Au1 Co1 Cu1 Ni2 (space group P4mm), -0.8% equibiaxial strain in (001) by DFT-r2SCAN => volume 12 Å³ per atom
Cd1 O8 S2 Sr1 (space group R-3) by PBEsol+D3(BJ) (remark: doubtful: it includes the strain energy of another functional's geometry) => heat of formation -1.9 eV/atom
S8 Ti1 Zr3 (space group R-3m), under 3 GPa pressure by HSE06+D3 => volume 21 Å³ per atom
Co2 Ga1 Ni1 (space group P4/mmm), in the Pt2NiGa lattice by DFT (LDA) => D(E) averaged from about 0.2 eV below to about 0.2 eV above EF 1.652 states/eV per atom, mean carrier speed at the Fermi energy 1.336 10⁵ m/s, spin polarization near EF -86.15 %, maximum local spin moment 1.345 μ_B
Cu1 Na1 Se1 (space group Cmme), -2% equibiaxial strain in (001) by MACE-MPA-0 (machine-learned potential) (remark: doubtful: it relaxed to a cell whose proportions differ from the given one's by over 8%) => volume 25 Å³ per atom; vs experiment: unstrained Cu1 Na1 Se1 (P4/nmm): volume 19.11 Å³/atom (diffraction)
Co1 Fe1 Ni2 (space group I-4m2) by DFT-PBEsol => crystal density 9.117 g cm⁻³, nearest-neighbor distance averaged over all atoms 2.454 Å, a 3.512 Å, c 6.856 Å, average of the 8 shortest interatomic distances from the Ni site 2.454 Å
8H-SiC, -0.8% equibiaxial strain in (11-20) by mBJ => theoretical bandgap energy 2.6 eV; vs experiment: unstrained SiC (8-layer polytype, P63mc): band gap 2.8 eV (optical)
spinel MgTi2O4, (111) in-plane biaxial strain of -3.6%, no out-of-plane cell relaxation by DFT-r2SCAN => theoretical bandgap energy 0.0 eV
Ag3 Co1 Sc4 (space group P4/mmm), +2.4% axial strain in the [001] direction by EV93 => D(E) averaged from about 0.2 eV below to about 0.2 eV above EF 0.827 states/eV per atom, spin polarization near EF 1.89 %, maximum local spin moment 0.949 μ_B
C6 Si3 Ti2 V1 (space group P3m1) by DFT-r2SCAN => D(E) averaged from about 0.4 eV below to about 0.4 eV above EF 0.276 states/eV per atom
Ca1 Na1 Nb1 O6 Pb1 (space group F-43m), in the NaSrPbNbO6 lattice by DFT-HSE06 (remark: doubtful) => directionally averaged hole effective mass (harmonic mean) 1.420 m0
As1 P1 Zn1 (space group I2_12_12_1) by PET-OMat-S (machine-learned potential) => bulk modulus 48 GPa